Calculated properties

HSE06 gives LiPd₂Sn (Fm-3m) an electronic density of states near the Fermi level (within about 0.2 eV) of 0.318 states/eV per atom and a mean Fermi speed of 10.83 10⁵ m/s.

Experimentally, SiO2 (quartz, P3121) has a band gap of 9.0 eV (approximate). LDA predicts that moganite (SiO2) (C2/c) has a calculated electronic band gap of 5.80 eV.

Experimentally, PtCoO2 (R-3m) has a band gap of 0 eV (delafossite 3R, metallic, no gap). vdW-DF2 predicts that PtCoO₂ delafossite has a calculated electronic band gap of 0.00 eV.

HISS predicts that MoPt (Pmma) has an electronic density of states near the Fermi level (within about 0.2 eV) of 0.330 states/eV per atom and a mean Fermi speed of 6.883 10⁵ m/s.

PBEsol gives ordered Ta₀.₅Nb₀.₅Ru₂Ni (I4/mmm) a wavenumber of the lowest-lying optical phonon at the Brillouin zone centre (negative if imaginary) of 87.15 cm^-1.

PBEsol gives Mg₆SnAl (P4/mmm) (keeping the Mg₆GaAl lattice) (remark: doubtful: the k-mesh, or the interpolation on it, may be too coarse) an electronic density of states near the Fermi level (within about 0.2 eV) of 0.413 states/eV per atom.

PBEsol gives Ca₃Mn₂O₅ (Immm) a magnetic moment of 0.64 μB per atom.

revTPSS gives Al₂B₅N₆P (R3m) a calculated electronic band gap of 0.00 eV.